Simulation summary

Ti₅TaAu₂ [No. 115] by DFT (PBEsol) -> E_form -0.38 eV atom⁻¹
Li₃Sc₃Ag₃Al₂Ga [No. 44], +1% biaxial strain in the (001) plane by PET-MAD-S 1.6 (machine-learned potential) -> volume per atom 17.1 Å³ per atom
Ba₃SrGa₄Si₄ [No. 187], -1.5% uniaxial strain along [0001] by PET-MAD-S 1.6 (machine-learned potential) -> frequency of the lowest Γ-point optical mode (negative values denote imaginary frequencies) -29.00 1/cm
SrAgZn₂Al [No. 44] by DFT (r2SCAN) -> E_form -0.24 eV atom⁻¹
Zn4S3Te [R3m] by DFT-LDA (remark: doubtful: it includes the strain energy of another functional's geometry) -> E_form -0.69 eV atom⁻¹
HfAlB₄ [No. 191], 2 + 2 superlattice by DFT (PBEsol) -> volume per atom 9.1 Å³ per atom
HgF₂ [No. 62], +3% uniaxial strain along [100] by DFT (r2SCAN) -> volume per atom 13.0 Å³ per atom [expt.: unstrained HgF2 (Fm-3m): volume 14.17 Å³/atom (diffraction)]
InTaO₄ [No. 12], +1.5% uniaxial strain along [010] by DFT (r2SCAN) -> volume per atom 14.3 Å³ per atom [expt.: unstrained InTaO4 (P2/c): volume 11.98 Å³/atom (diffraction)]